HSE06+D3(BJ) predicts that a 2D slab of triclinic In2Sb2Se3Te3 [P1, No. 1] (1 layer) has a theoretical band gap Eg of 0.00 eV.

DFT-HSE06 gives the (101) surface of CaTaGe [P4/nmm] (10.8 Å film) a theoretical band gap Eg of 0.00 eV.

DFT-HSE06 predicts that monoclinic RbAg3Se2 [C2/m, No. 12] has a theoretical band gap Eg of 0.88 eV.

DFT-HSE06 gives the (11-20) surface of MgPb2SSe2 [P3m1] (8.2 Å film) a theoretical band gap Eg of 2.29 eV.

DFT-HSE06 gives the orthorhombic Ti3Ta (100) surface [Imm2, No. 44] (8.4 Å film) a theoretical band gap Eg of 0.00 eV. In experiments on bulk Ti3Ta (phase not stated), the band gap is 0 eV (a metal, no gap).

DFT-PBEsol predicts that monoclinic TaMo2S6 [Cm, No. 8] has a theoretical band gap Eg of 0.00 eV.

DFT-PBEsol gives the tetragonal RbMgBi (100) surface [P4/nmm, No. 129] (7.4 Å film) a theoretical band gap Eg of 0.36 eV.

DFT-HSE06 predicts that hexagonal ScPtSn [P6_3mc, No. 186] has a theoretical band gap Eg of 0.00 eV.

DFT-HSE06 predicts that a (100) film of ScHfIr2 (about 9 Å thick ({110} on the underlying cubic axes)) has a theoretical band gap Eg of 0.00 eV.

DFT-HSE06 gives the (100) surface of Cd2OSe [Cmc21] (5.6 Å film) a theoretical band gap Eg of 1.65 eV.

DFT-HSE06 gives a (100) slab of EuZnSbF (about 8 Å thick, with P for the outermost Sb) a theoretical band gap Eg of 1.23 eV.

DFT-HSE06 predicts that tetragonal Ta4VGe3 [I4/mcm, No. 140] has a theoretical band gap Eg of 0.00 eV.

DFT-PBEsol predicts that the (010) surface plane of monoclinic strontium sulfite (SrSO3) [P2_1/m, No. 11] (7.9 Å film) has a theoretical band gap Eg of 3.99 eV.

DFT-HSE06 gives the (100) surface of La3CoBi [I4/mcm] (14.9 Å film) a theoretical band gap Eg of 0.00 eV.

DFT-PBEsol predicts that orthorhombic RuCoNi2Al4 [Pmm2, No. 25] has a theoretical band gap Eg of 0.00 eV.

HSEsol predicts that the hexagonal NbRu3 (0001) surface [P6_3/mmc, No. 194] (4.3 Å film) has a theoretical band gap Eg of 0.00 eV. In the lab, bulk NbRu3 (phase not stated) shows a band gap of 0 eV (a metal, no gap).

DFT-HSE06 predicts that monoclinic Ba4AgGe [C2/c, No. 15] has a theoretical band gap Eg of 0.00 eV.

DFT-HSE06 gives monoclinic Nb4CoRu3Al2 [C2, No. 5] a theoretical band gap Eg of 0.00 eV.

optPBE-vdW gives tetragonal PbTe3 [P4/nmm, No. 129] a theoretical band gap Eg of 0.00 eV.

GW (G0W0 from r²SCAN) predicts that rhombohedral KBiSe2 [R3m, No. 160] has a theoretical band gap Eg of 1.69 eV. Experimentally, KBiSe2 (R-3m) has a band gap of 1.09 eV (powder, diffuse reflectance).

TASK gives the (101) surface of Sr2Pd [I4/mcm] (5.1 Å film) a theoretical band gap Eg of 0.00 eV.

sX-LDA gives the (010) surface of Cd2ZnSeTe2 [Cmc21] (3.8 Å film) a theoretical band gap Eg of 2.42 eV.

DFT-r2SCAN predicts that tetragonal SrScPd2Al [I-4m2, No. 119] has a theoretical band gap Eg of 0.00 eV.

DFT-HSE06 predicts that the tetragonal BaPt2Al2 (100) surface [P4/nmm, No. 129] (4.4 Å film) has a theoretical band gap Eg of 0.00 eV.

DFT-HSE06 predicts that a (100) slab of dinickel silicide (Ni2Si) (about 8 Å thick, with Co for the outermost Ni) has a theoretical band gap Eg of 0.00 eV.

DFT-PBEsol gives the L12 trinickel aluminide (311) surface (6.4 Å film) a theoretical band gap Eg of 0.00 eV. When bulk Ni3Al (Cu3Au type, Pm-3m) is measured, the band gap is 0 eV (a metal, no gap).

DFT-HSE06 predicts that the tetragonal BaPtIn3 (100) surface [P4/nmm, No. 129] (7.2 Å film) has a theoretical band gap Eg of 0.00 eV.

DFT-HSE06 gives tetragonal ZrScCo4Al2 [P4/mmm, No. 123] a theoretical band gap Eg of 0.00 eV.

MS1 predicts that Ir2Co2PbGeO12 [P31m] has a theoretical band gap Eg of 0.00 eV.

HSE12 predicts that Ca4Ir4Ga2SiGe [I4mm] has a theoretical band gap Eg of 0.00 eV.

DFT-HSE06 predicts that the orthorhombic Nb2Co3Ag (010) surface [Ama2, No. 40] (4.1 Å film) has a theoretical band gap Eg of 0.00 eV.

DFT-HSE06 predicts that orthorhombic BaSrCa2Bi2S [Fmm2, No. 42] has a theoretical band gap Eg of 1.19 eV.